Simulation summary

Within PET-MAD-S 1.6 (machine-learned potential), CSn2N4 [Pm, No. 6] is found to have a lowest q = 0 optical phonon frequency ν_opt (minus sign if imaginary) of -681.2 cm⁻¹.
Within DFT-LDA, SnSSe [P21/m] is found to have a calculated direct gap E_g,dir of 0.666 eV.
Within DFT (PBE), ZrSiGe2 [P3m1, No. 156] is found to have a D(E) averaged from about 0.2 eV below to about 0.2 eV above E_F of 0.551 states/eV per atom.
W2CoPtP2 [Pmn21, No. 31] (-0.5% biaxial strain in the (001) plane) was studied in PET-MAD-S 1.6 (machine-learned potential), where its mean atomic volume equals 13.2 Å3/atom.
Within SevenNet-l3i5 (machine-learned potential), Cs2HfBr3I3 [R3m, No. 160] is found to have a lowest q = 0 optical phonon frequency ν_opt (minus sign if imaginary) of 15.11 cm⁻¹.
CdInAlO4 [Imma, No. 74] (+1.2% biaxial strain in the (001) plane) was studied in DFT (PBE), where its calculated direct gap E_g,dir equals 1.310 eV.
ordered Ga0.5Al0.25In0.25Sb [Pmm2, No. 25] (+3% uniaxial strain along [010]) was studied in PET-OMat-S (machine-learned potential), where its mean atomic volume equals 32.1 Å3/atom.
wurtzite AlN [P63mc, No. 186] was studied in GLLB-SC, where its hole effective mass m_h* harmonically averaged over directions equals 0.759 m_e.
Within DFT (PBEsol), ordered Sn0.5Ge0.25Si0.25O2 [C2, No. 5] (-1.5% biaxial strain in the (001) plane) is found to have an average electron effective mass of 0.45 m_e.
AgMg2GaS4 [Pmn21, No. 31] was studied in r2SCAN meta-GGA (remark: doubtful), where its hole effective mass m_h* harmonically averaged over directions equals 1.733 m_e.
Within SevenNet-l3i5 (machine-learned potential), ScGaSi2O7 [C2, No. 5] is found to have a formation energy from the elements of -2.72 eV atom⁻¹.
Within r²SCAN+rVV10, Ga2AlAs3 [P3m1, No. 156] (-1.5% biaxial strain in the (0001) plane) is found to have an E_strained − E_unstrained of 5.713 meV atom⁻¹ and a mean in-plane normal stress in the tension-positive convention of -2.801 GPa.
MgS [P63mc] was studied in PBE+D3(BJ) (remark: doubtful: it includes the strain energy of another functional's geometry), where its formation energy from the elements equals -1.52 eV atom⁻¹. When MgS (Fm-3m) is measured, the formation enthalpy is -347 kJ/mol, or -1.8 eV/atom (298 K).
SeS2 [C2, No. 5] was studied in GW (G₀W₀@PBE), where its calculated direct gap E_g,dir equals 2.435 eV.
orthorhombic NaH2N was studied in DFT (PBEsol), where its unit cell dimension a equals 7.777 Å, its b-axis lattice constant equals 9.018 Å, its unit-cell parameter c equals 10.14 Å, its density equals 1.457 g/cm3, its mean nearest-neighbour distance equals 1.381 Å and its smallest first-neighbour distance of nitrogen equals 1.035 Å. Experiment gives it a = 8.949, b = 10.456, c = 8.061 Å (on the paper's own axes) and a density of 1.37 g/cm³.
InN [P63/mmc, No. 194] was studied in LAK, where its calculated bandgap equals 0.00 eV. Experiment gives InN (P63mc) a band gap of 0.7 eV (approximate).